Calculated properties

rhombohedral BiFeO3 in R3c, uniaxial strain ε = -1% along [0001] | PBE+U | largest spin moment on one atom: 4.122 μB [lab value: unstrained BiFeO3 (perovskite, R3c): ordered moment 3.7 μB (for Fe, neutron diffraction)]
LaBiV2O7 in Imma | DFT-r2SCAN | largest spin moment on one atom: 1.040 μB
monoclinic MnS2Zn in Cm, (010)-plane biaxial strain: -0.75% | DFT-PBEsol | largest spin moment on one atom: 3.972 μB | energy relative to the unstrained cell: 0.826 meV/atom | mean in-plane stress, positive in tension: -0.833 GPa
VWSe5 in Pmn21, at 2.5 GPa | DFT-HSE06 | largest spin moment on one atom: 1.384 μB
monoclinic InMnO6Zn3 in Cm | DFT-r2SCAN | largest spin moment on one atom: 3.610 μB
hexagonal BCrIr3Y in P6/mmm | DFT-PBE | largest spin moment on one atom: 2.070 μB
orthorhombic LiMnO2 in Pmmn | LDA+U | largest spin moment on one atom: 3.666 μB [lab value: ordered moment 3.69 μB (for Mn, at 11 K, by neutron diffraction, on a powder)]
Ni2AgCu3F12 in Cmmm | PBE+U | largest spin moment on one atom: 1.830 μB